We ran r2SCAN meta-GGA on ScGe2BiSe5 (space group P3m1) (ε_biax = +2% in the (0001) plane) (remark: doubtful) and found that its density of states within about 0.2 eV of the Fermi level is 0.156 states/eV per atom.
When SiGe2C (space group P-4m2) is calculated with DFT (PBEsol), the lattice constant a is 3.566 Å, the lattice constant c is 5.160 Å, the density is 4.691 g/cm³, the mean distance to the nearest neighbour is 2.146 Å, the shortest distance from Ge to its first shell of neighbours is 2.085 Å and the longest distance from Ge to its first shell of neighbours is 2.329 Å.
When Fe5B2Si (space group I4/mcm) (+1.5% [001] uniaxial strain) is calculated with PET-OMat-S (machine-learned potential), the volume is 9.8 Å³/atom.
When ordered Si0.5Sn0.5 (space group P6_3/mmc) is calculated with MS2 (remark: doubtful: it includes the strain energy of another functional's geometry), the formation energy is 0.49 eV/atom.
When BP (space group P-6m2) is calculated with DFT (PBEsol), the density is 3.403 g/cm³, the mean distance to the nearest neighbour is 2.171 Å, the lattice constant a is 2.994 Å, the lattice constant c is 2.626 Å and the shortest distance from B to another atom is 2.171 Å. Experimentally, BP (sphalerite, F-43m) has a density of 2.97 g/cm³ (theoretical (X-ray) density).
When LiAlPBr (space group P6_3mc) is calculated with DFT (PBE) (remark: doubtful: it includes the strain energy of another functional's geometry), the formation energy is -0.24 eV/atom.
When rock-salt NbN is calculated with DFT (PBE), the density of states within about 0.2 eV of the Fermi level is 0.498 states/eV per atom, the mean Fermi velocity is 8.283 10⁵ m/s, the shear modulus (Hill average) is 134.1 GPa, the Young's modulus (Hill average) is 351.3 GPa, the elastic constant C11 is 654.0 GPa and the elastic constant C12 is 135.6 GPa. When NbN (Fm-3m) is measured, the shear modulus is 165 GPa (Voigt average of elastic constants measured by neutron scattering), the Young's modulus is 360 GPa (cubic, 298 K), the C11 is 608 GPa (295 K, neutron scattering) and the C12 is 134 GPa (295 K, neutron scattering).
We ran MACE-MPA-0 (machine-learned potential) on AuAg8In2Sb (space group Amm2) (ε_biax = +0.8% in the (001) plane) and found that its energy relative to the unstrained cell is 0.628 meV/atom and its mean in-plane stress, positive in tension is 0.645 GPa.